DFT results

r2SCAN meta-GGA run on ScNiGe (P63/mmc) finished: shear modulus = 60 GPa, Young's modulus = 155 GPa
r²SCAN+rVV10 run on Bi4O8S4Th3 (I4/mmm, No. 139) finished: formation energy = -2.4 eV per atom
r2SCAN meta-GGA run on Ge3N4 (I-43d, No. 220) finished: magnetic moment = 0.0 μB per atom
HSE06 hybrid DFT run on O6Pb2TeZn (R3, No. 146) finished: computed least direct gap = 3.47 eV, density = 8.93 g/cm³, energy above competing phases = 51 meV/atom
r²SCAN+U, by a search for non-collinear orders run on LiMnOF (P3m1) finished: net moment with spins free to turn = 0.00 μB per formula unit
r²SCAN+rVV10 with independent particles and HSE06's gap, where absorption reaches 1 per μm run on AlSb, gap: HSE06, wavelength: 589, thickness: 500 (remark: by direct transitions alone, 0.61 eV above the indirect gap) finished: photon energy at which absorption reaches 1 per μm = 2.37 eV
r²SCAN with spin-orbit coupling run on CaSnSr (F-43m, No. 216) finished: band gap with spin-orbit coupling in r2SCAN = 0.76 eV
r2SCAN meta-GGA run on MnO3Pb (Pnnm, No. 58) finished: volume = 14 Å³ per atom
DFT (PBE) run on FeGe2Mg3 (Cmmm, No. 65) finished: magnetic moment = 0.0 μB per atom
r2SCAN meta-GGA run on Zr6Rh2Pt (I422) finished: volume = 20 Å³ per atom
DFT (PBE) run on SSn (P-6m2, No. 187) finished: volume = 25 Å³ per atom; vs observed: SSn (Pnma): volume 24.54 Å³/atom (diffraction)
r2SCAN meta-GGA run on CsZn2AlTe4 (Ama2) finished: formation energy = -0.7 eV per atom
r2SCAN meta-GGA run on AsLi3O4 (I-42m, No. 121) finished: formation energy = -2.1 eV per atom; vs observed: AsLi3O4 (Pmn21): formation enthalpy -1702 kJ/mol (298 K, Barin's thermochemical tables)
DFT (PBE) run on Ag2AlF6Na (Fm-3m, No. 225) finished: volume = 13 Å³ per atom
r²SCAN+U run on LaV2OF5 (P4/mmm) finished: magnetic moment = 0.0 μB per atom
HSE06 hybrid DFT run on K2N2Si (Ibam, No. 72) finished: computed band gap = 3.1 eV
r²SCAN+U run on LiNiFeV2O8 (P1) finished: formation energy = -2.1 eV per atom
HSE06 hybrid DFT run on CrO (P4_2/mmc, No. 131) finished: computed least direct gap = 2.81 eV, density = 4.82 g/cm³
r2SCAN meta-GGA run on NpPt2Ge2 (P4/nmm) finished: formation energy = -0.8 eV per atom
r2SCAN meta-GGA run on EuGe3Pt (I4mm, No. 107) finished: magnetic moment = 0.0 μB per atom; vs observed: saturation moment per atom 1.3 μB (BaNiSn3-type tetragonal, single crystal, in a saturating field, 1.85 K, magnetisation)
r2SCAN meta-GGA run on FeSeI (Cc) finished: magnetic moment = 0.0 μB per atom
r2SCAN meta-GGA run on FeLaN2 (P3_121, No. 152) finished: largest atomic moment = 2.92 μB, magnetisation = 0.00 T, lead of parallel spins over the best other order = -716 meV per magnetic atom
r2SCAN meta-GGA run on BaSrZr2N4 (R-3m) finished: volume = 15 Å³ per atom
r²SCAN+U run on F2Fe (Fddd, No. 70) finished: magnetic moment = 0.0 μB per atom; vs observed: F2Fe (amorphous): saturation moment per atom 1.3 μB (film, approximate; saturated at high field, below 21 K, magnetization)